Task: estimate the DFT-r2SCAN result for CsBiSI2 (space group P21/m).
Answer: calculated energy gap 1.78 eV

Q: What does DFT-r2SCAN give for beta-HfNBr?
A: The volume per atom is 19.0 Å^3/atom.
Measurements on HfNBr (Pmmn) find a volume of 21.12 Å³/atom (diffraction).

Task: estimate the DFT-r2SCAN result for LiNiMnO4 (space group Imma).
Answer: volume per atom 9.5 Å^3/atom

Task: estimate the DFT-r2SCAN result for Hf2Ta2O9 (space group P-1).
Answer: density 10.78 g/cm^3, decomposition energy (negative if stable) 17 meV atom⁻¹ and crystal binding energy relative to isolated atoms 7.57 eV per atom

Q: What does r2SCAN+rVV10 give for Cs2AgHgCl6 (space group P42/mnm)?
A: The volume per atom is 28.4 Å^3/atom.

Q: What does DFT-PBE give for BaGaGeBi (space group I4/mmm)?
A: The ΔHf is -0.47 eV per atom.

Task: estimate the DFT-r2SCAN result for CaMo2O7 (space group Cmme).
Answer: calculated energy gap 3.67 eV

Q: What does r2SCAN+rVV10 give for Ag2Te4ICl (space group C2)?
A: The density is 5.67 g/cm^3 and the crystal binding energy relative to isolated atoms is 2.60 eV per atom.